We ran PBE on A15 Mo3Ga in Pm-3n and found that its mean atomic volume is 15.3 Å3/atom. As measured, it has a volume of 15.05 Å³/atom (35 K, diffraction).
When orthorhombic InB3N3P in Pmm2, no. 25 is calculated with r2SCAN+D3(BJ), the mean atomic volume is 12.4 Å3/atom.
We ran GFN1-xTB (tight binding) on In4GaAl2P7 in R3m (+3% uniaxial strain along [11-20]) and found that its mean atomic volume is 24.6 Å3/atom.
We ran PBEsol on cubic BaSrNiAsO6 in F-43m, no. 216 (+3% uniaxial strain along [001]) and found that its mean atomic volume is 11.7 Å3/atom.
We ran PBEsol on PdCo2Si6 in P-3m1 and found that its mean atomic volume is 13.5 Å3/atom.
We ran PBE+D3(BJ) on 1T-SnSe2 in P-3m1 (-2.25% uniaxial strain along [1-100]) and found that its mean atomic volume is 25.4 Å3/atom. As measured, unstrained SnSe2 (P-3m1) has a volume of 25.73 Å³/atom (diffraction).
We ran PBE+D3(BJ) on tetragonal SnZnO2 in P4mm, no. 99 (at 4 GPa) and found that its mean atomic volume is 14.3 Å3/atom.
We ran PBE on orthorhombic ordered Ge0.25Si0.75 in Pmn21, no. 31 (+3% biaxial strain in the (010) plane) and found that its mean atomic volume is 22.2 Å3/atom.
When rhombohedral ordered CdS0.8Se0.2 in R3m, no. 160 is calculated with PET-OMat-S (machine-learned potential), the mean atomic volume is 26.9 Å3/atom.
We ran MS2 on orthorhombic VTiSi2 in Cmmm, no. 65 (+3% uniaxial strain along [001]) and found that its mean atomic volume is 13.8 Å3/atom.
We ran PET-OMat-S (machine-learned potential) on hcp Cu in P63/mmc, no. 194 (+1.2% biaxial strain in the (11-20) plane) and found that its mean atomic volume is 12.0 Å3/atom. When unstrained Cu (Fm-3m) is measured, the volume is 11.81 Å³/atom (diffraction).
We ran PBE+D3(BJ) on hexagonal ordered In0.5Ga0.5S in P-6m2, no. 187 (+2% biaxial strain in the (0001) plane) and found that its mean atomic volume is 24.5 Å3/atom.
When trigonal Ag2PbAsI in P3m1, no. 156 (+1.5% biaxial strain in the (0001) plane) is calculated with PBE+D3, the mean atomic volume is 28.3 Å3/atom.
When orthorhombic Al4PAs2Sb in Pmm2, no. 25 (+2% biaxial strain in the (001) plane) is calculated with PET-OMat-S (machine-learned potential), the mean atomic volume is 24.8 Å3/atom.
When trigonal LiCrAsI in P3m1, no. 156 is calculated with PBE, the mean atomic volume is 21.8 Å3/atom.
We ran BLYP on monoclinic InGaScAlO6 in Cm, no. 8 (+1.2% biaxial strain in the (001) plane) and found that its mean atomic volume is 12.9 Å3/atom.
We ran PBEsol on tetragonal Sr2HgH6 in I4/mmm, no. 139 and found that its mean atomic volume is 12.5 Å3/atom.
We ran PBE+U on cubic perovskite SrTiO3 and found that its mean atomic volume is 12.3 Å3/atom. Experiment gives it a volume of 11.85 Å³/atom (diffraction).
When Ag2SeP in R-3m is calculated with PBE+D3, the mean atomic volume is 18.8 Å3/atom.
When rhombohedral B2Al5P2As5 in R3m, no. 160 is calculated with PBE, the mean atomic volume is 20.1 Å3/atom.
When trigonal Mg2Zn2S3Se in P3m1, no. 156 is calculated with PBEsol, the mean atomic volume is 21.7 Å3/atom.
When monoclinic Cu4Al3 in C2/m, no. 12 (-2% biaxial strain in the (001) plane) is calculated with r²SCAN, the mean atomic volume is 12.6 Å3/atom.
We ran optB86b-vdW on Fe in Fm-3m (remark: doubtful) and found that its mean atomic volume is 10.0 Å3/atom. In the lab, it shows a volume of 11.58 Å³/atom (diffraction).
We ran rev-vdW-DF2 on rhombohedral ScAlO3 in R3m, no. 160 (+2% uniaxial strain along [11-20]) and found that its mean atomic volume is 10.6 Å3/atom. As measured, unstrained ScAlO3 (Pnma) has a volume of 9.30 Å³/atom (293 K, diffraction).
When rhombohedral RhPd in R-3m, no. 166 (+0.75% biaxial strain in the (0001) plane) is calculated with PET-MAD-S 1.6 (machine-learned potential), the mean atomic volume is 14.5 Å3/atom.
When tetragonal AuIn3 in P42/mnm, no. 136 is calculated with SevenNet-0 (machine-learned potential), the mean atomic volume is 27.0 Å3/atom.
We ran optB88-vdW on tetragonal Pb2GaSbO6 in P4/mmm, no. 123 and found that its mean atomic volume is 12.9 Å3/atom.
We ran PET-OMAD-S (machine-learned potential) on tetragonal Sc2BAlN4 in P4/mmm, no. 123 and found that its mean atomic volume is 9.6 Å3/atom.
We ran MACE-MPA-0 (machine-learned potential) on monoclinic Pt4TiSi3 in Pm, no. 6 and found that its mean atomic volume is 15.8 Å3/atom.
We ran rigid-ion Morse (force field) on cubic perovskite BaTiO3 (at 3 GPa) and found that its mean atomic volume is 12.6 Å3/atom. Experimentally, BaTiO3 (Pm-3m) at ambient pressure has a volume of 12.89 Å³/atom (diffraction).
When tetragonal NbFeCo3Cu3 in P-4m2, no. 115 is calculated with PBEsol, the mean atomic volume is 11.5 Å3/atom.
When TiMoP in Pmn21 (-1.2% biaxial strain in the (001) plane) is calculated with PBEsol, the mean atomic volume is 13.8 Å3/atom.